First-principles data

SevenNet-0 (machine-learned potential) gives BaSiSb₂O₈ (C2/m) (remark: without LO-TO splitting) a top zone-centre optical mode of 827 cm-1.
PBEsol+SOC predicts that TiCoGe (P-62m) has a mean density of states in a window of roughly ±0.2 eV centred on EF of 0.828 states/eV per atom and a highest atom-resolved orbital moment mL in absolute value of 0.017 Bohr magnetons.
DFT (PBEsol) predicts that PtLuC₂ (P4/nmm) has a ΔHf of -0.10 eV per atom.
DFT (r2SCAN) predicts that In₈PdCe₂ (P4/mmm) (+1.5% strain applied along the [100] axis) has a total magnetic moment per atom of 0.19 μB/atom.
DFT (r2SCAN) gives B₄SbAsP₂ (Pm) (+3% [010]/[001] shear strain) an electron effective mass of 0.31 m_e.
rev-vdW-DF2 gives PtTiZr₂Se₈ (P2/m) a mean density of states in a window of roughly ±0.4 eV centred on EF of 0.277 states/eV per atom.
DFT (r2SCAN) gives Nb₇Ta₄ (P-1) a mean atomic volume of 18.0 Å3/atom.
rev-vdW-DF2 gives LaFCl₂ (R3m) (+1.5% strain applied along the [1-100] axis) a reciprocal of the direction-averaged inverse hole effective mass of 1.113 m_e, a total energy per atom referenced to zero strain of 1.273 meV/atom and a uniaxial tensile stress (negative in compression) of 1.126 GPa.
SevenNet-0 (machine-learned potential) predicts that bixbyite-type nickel(III) oxide (remark: without LO-TO splitting) has a top zone-centre optical mode of 381 cm-1.
r2SCAN+rVV10 gives Co3IrNi2 (P2/m) a theoretical band gap Eg of 0.00 eV.
DFT (r2SCAN) gives Sn2STe (P4/mmm) a mean atomic volume of 28.6 Å3/atom.
As measured, Co (Fm-3m) has a volume of 11.17 Å³/atom (diffraction). DFT (LDA) gives Co (Pm-3n) a mean atomic volume of 10.3 Å3/atom.
OFR2 predicts that MgPb₂SeTe₂ (I4/mmm) has a reciprocal of the direction-averaged inverse hole effective mass of 0.162 m_e.
TM gives La2NiCuGe2 (P-6m2) a ΔHf of -0.71 eV per atom.
DFT (PBEsol) gives MnP-type ruthenium monophosphide (external pressure of 4 GPa) a mean density of states in a window of roughly ±0.2 eV centred on EF of 0.516 states/eV per atom.
DFT (r2SCAN) predicts that Pd₃Y₂Zn (P4/mmm) (biaxially strained by +2% in the (001) plane, cell otherwise fixed) (remark: doubtful: the k-mesh, or the interpolation on it, may be too coarse) has an average distance from each atom to its closest neighbor of 2.881 angstrom, a min. Pd–1NN distance of 2.703 angstrom and a maximum distance from Pd to its first-shell neighbors of 3.042 angstrom.